## Fe2CoAl (Pmmm), Si substituting for Al, 1 in 8
DFT-r2SCAN results
remark: doubtful: it includes the strain energy of another functional's geometry
energy of substitution: -0.24 eV

## monoclinic NbW2S3Te3 (Cm), Se-on-S substitution (site 2 of 3), 1 out of 9
r2SCAN+rVV10 results
lattice constant a: 13.68 angstrom
unit-cell edge length b: 3.427 angstrom
c-axis lattice parameter: 10.50 angstrom
avg. dopant–NN distance (3 neighbors): 2.550 angstrom
per-atom volume change ΔV/V_0: 0.467 %

## orthorhombic ordered Zr2.5Ti0.5O4 (Cmmm)
DFT-r2SCAN results
crystal density: 6.227 g cm⁻³
mean NN distance: 2.172 angstrom
lattice constant a: 6.247 angstrom
unit-cell edge length b: 8.682 angstrom
c-axis lattice parameter: 6.215 angstrom
mean Ti–neighbor distance (6 nearest neighbors): 2.151 angstrom

## tetragonal dichromium boride, C-on-B substitution, 1 out of 8
DFT-HSE06 results
remark: doubtful: it includes the strain energy of another functional's geometry
energy of substitution: 1.17 eV

## CdSnO2 (P21/m)
DD-r2SCANH results
calculated largest gap near E_F: 1.980 eV
calculated occupied-unoccupied gap: 1.980 eV

## monoclinic VAlO3 (vanadium aluminum oxide) (P2_1/m), (010) surface, thickness t = 12.2 Å
DFT-PBEsol results
remark: not the ground state; doubtful: the cell isn't fully relaxed
maximum site-projected spin moment: 1.461 Bohr magnetons

## Mn3Co (I4/mmm)
MACE-MPA-0 (machine-learned potential) results
V/N: 10.9 Å^3/atom

## orthorhombic Hf3TaC2N2 (Cmmm), neutral Hf vacancy (next to 2 C and 4 N), calculated in a cell of 32 atoms
DFT-r2SCAN results
DOS within ~0.4 eV of E_F: 0.219 states/eV per atom

## layered hexagonal MgMoN2, Mn-on-Mg substitution, 12.5% Mn substitution
DFT-HSE06 results
lattice constant a: 2.895 angstrom
c-axis lattice parameter: 10.53 angstrom
avg. dopant–NN distance (6 neighbors): 2.179 angstrom
per-atom volume change ΔV/V_0: 0.647 %

## rhombohedral Hf3ZrCN2(11-20) slab (R3m), thickness t = 8.0 Å
DFT-HSE06 results
remark: doubtful: it includes the strain energy of another functional's geometry
E_surf: 2.61 J/m²

## orthorhombic ordered Sn0.6Si0.4 (Imma), neutral Sn-on-Si antisite (site 1 of 2), 30-atom simulation cell, Sn-rich chemical potentials
r2SCAN+rVV10 results
formation energy: 0.09 eV

## Hf3Mn2Ir (P4/mmm), (110) surface, 8.9 Å film
DFT-PBEsol results
mean NN distance: 2.672 angstrom
film thickness (nucleus to nucleus): 6.914 angstrom
minimum interatomic distance: 2.624 angstrom

## monoclinic CdBiS2Cl (C2/m)
MS-PBEl results
remark: doubtful: it includes the strain energy of another functional's geometry
ΔH_f: -0.55 eV per atom

## orthorhombic Hf2TiGeO8 (Cmmm), In-on-Ge substitution, 1 out of 4
mBJ results
calculated largest gap near E_F: 3.099 eV
calculated occupied-unoccupied gap: 0.000 eV

## orthorhombic intermetallic Hf2ZrIn3(010) slab (Cmmm), thickness t = 19.7 Å
optB88-vdW results
remark: doubtful: it includes the strain energy of another functional's geometry
E_surf: 1.40 J/m²

## rhombohedral ordered MoS1.5Se0.5 (R3m), neutral S-on-Se antisite (site 1 of 2), calculated in a cell of 36 atoms
HSE06+D3(BJ) results
calculated largest gap near E_F: 0.804 eV
calculated occupied-unoccupied gap: 0.804 eV
experiment: MoS1.5Se0.5 (alloy, P63/mmc): optical gap 1.79 eV (1 layer, photoluminescence)

## intermetallic RhPt2Bi4, film with its surfaces parallel to the (001) planes, ~12 Å thick, indexed on the ordered crystal's axes, outermost Bi replaced by As
DFT-PBEsol results
WF: 4.89 eV

## orthorhombic intermetallic CoNi3Al3(110) slab (Imm2), thickness t = 10.5 Å
DFT-PBEsol results
magnetization M: 0.16 Bohr magnetons per atom

## monoclinic intermetallic CoAgCu (C2/m)
PBEsol+DMFT results
calculated VBM–CBM gap: 0.00 eV

## trigonal Ca2Pt6Si3 (calcium platinum silicide) (P31m), neutral Si-on-Pt antisite (10-fold site), 33-atom host supercell, chemical potentials taken from the elemental phases
DFT-HSE06 results
remark: doubtful: it includes the strain energy of another functional's geometry
formation energy: 0.74 eV

## GeSi6C (R3m), (11-20) surface, 9.2 Å film
DFT-PBEsol results
DOS within ~0.2 eV of E_F: 0.279 states/eV per atom

## cubic perovskite BaNbO3 (Pm-3m), Na substituting for Nb, 1 in 8
DFT-HSE06 results
remark: doubtful
DOS within ~0.4 eV of E_F: 0.126 states/eV per atom

## tetragonal La4SnSb2 (lanthanum tin antimonide) (I-42d), In-on-Sn substitution, 1 out of 4
r2SCAN+SOC results
DOS within ~0.4 eV of E_F: 0.851 states/eV per atom

## TiAlBr5Cl (P1)
MACE-MPA-0 (machine-learned potential) results
remark: doubtful: the cells may differ in a second way, such as a distortion that only some of them made, so their differences needn't come from the stated change
formation energy referenced to the R-3 phases of TiAlBr6 and TiAlCl6: 3.877 meV atom⁻¹